Simulation summary

r2SCAN gives rhombohedral ScMgAlO4 (scandium magnesium aluminum oxide) in R3m a volume of 10.7 Å³/atom.

PBEsol predicts that orthorhombic In4GaAs4P in Imm2 has a volume of 26.4 Å³/atom.

PBEsol gives hexagonal CaZrB4 (calcium zirconium boride) in P6/mmm a volume of 11.0 Å³/atom.

vdW-DF-cx gives Y3Au3Ag3Al2Ga in Imm2 a volume of 19.2 Å³/atom.

HSE06 gives tetragonal AgMn2InTe4 (silver manganese indium telluride) in I-42m a volume of 33.3 Å³/atom.

PBEsol gives tetragonal CuGaCl4 (copper gallium chloride) in I-4 (ε_biax = -2% in the (001) plane) a volume of 24.6 Å³/atom. As measured, unstrained CuGaCl4 (P-42c) has a volume of 24.90 Å³/atom (288 K, diffraction).

r2SCAN gives tetragonal Sc8Zr2ZnHg intermetallic in I4/mmm (-1% strain applied along the [110] axis) a volume of 23.0 Å³/atom.

optB88-vdW predicts that tetragonal PoAl2S4 in I4/m has a volume of 23.8 Å³/atom.

rVV10 gives orthorhombic B4P3N in Imm2 (ε_biax = +3% in the (010) plane) a volume of 15.9 Å³/atom.

r2SCAN predicts that orthorhombic Mg3HgS4 (magnesium mercury sulfide) in Cmmm has a volume of 18.7 Å³/atom.

PET-OMat-S (machine-learned potential) gives monoclinic Mg4ZnCdAs4 (magnesium zinc cadmium arsenide) in Cm a volume of 21.3 Å³/atom.

MACE-MPA-0 (machine-learned potential) predicts that monoclinic Pb6S2Se3Te in P2/m has a volume of 30.1 Å³/atom.

r2SCAN predicts that Au2Al3 in P-3m1 has a volume of 17.6 Å³/atom.

PBEsol predicts that trigonal discandium carbide (Sc2C) in P-3m1 (ε_biax = -0.5% in the (0001) plane) has a volume of 17.4 Å³/atom.

PBEsol predicts that monoclinic Ag4SiGeTe6 in Cm has a volume of 29.9 Å³/atom.

SevenNet-l3i5 (machine-learned potential) gives NbCoNiAl in F-43m (-1% uniaxial strain along [111]) a volume of 13.3 Å³/atom.

PET-OMAD-S (machine-learned potential) gives EuGe2-type barium disilicide a volume of 24.6 Å³/atom. In the lab, it shows a volume of 25.20 Å³/atom (diffraction).

r2SCAN+D3(BJ) predicts that PoCl in C2/m (+1.5% biaxial strain in the (001) plane) has a volume of 31.6 Å³/atom.

HSE06 gives orthorhombic BaLu2O4 (barium lutetium oxide) in Cmcm a volume of 15.1 Å³/atom.

MS2 gives tetragonal Zr2CO in P4/mmm a volume of 12.4 Å³/atom.

mBEEF gives RuRh in P4/mmm a volume of 13.4 Å³/atom.

LDA gives trigonal In3AlAs4 (indium aluminum arsenide) in P3m1 (ε_biax = +1.5% in the (0001) plane) a volume of 26.7 Å³/atom.

HSE06 predicts that monoclinic Sn3Si4C3 in Cm has a volume of 16.3 Å³/atom.

HSE06 gives cubic mercury telluride (HgTe) in F-43m (-1% strain applied along the [111] axis) a volume of 35.3 Å³/atom. Experimentally, unstrained HgTe (F-43m) has a volume of 33.70 Å³/atom (diffraction).